Calculated properties

According to r2SCAN+U, NiGeO3 (R-3) has a net magnetization of 0.00 μ_B/atom.

According to DFT-r2SCAN, chromium arsenide (CrAs) (No. 194) has an atomic volume of 16.7 Å3/atom. Experiment gives CrAs (Pnma) a volume of 15.57 Å³/atom (diffraction).

At the r2SCAN+rVV10 level, YRu3P4 (Cmcm) shows an atomic volume of 15.6 Å3/atom.

At the DFT-r2SCAN level, the (11-23) surface of V2Fe4BeSi (R-3m) (no spin) shows a workfunction of 4.38 eV.